DFT results

* HfMnP (space group Pnma): DFT-PBE volume per atom 14.3 Å³ per atom
* hexagonal Sc₃Ni₂CuGa₃ (space group #189): DFT-r2SCAN volume per atom 15.6 Å³ per atom
* monoclinic H₃B₇O₉ (space group #5): DFT-PBE volume per atom 27.4 Å³ per atom
* orthorhombic TiPt (space group #63), spin polarisation off: DFT-r2SCAN volume per atom 16.1 Å³ per atom [observed: TiPt (Pm-3m): volume 16.26 Å³/atom (diffraction)]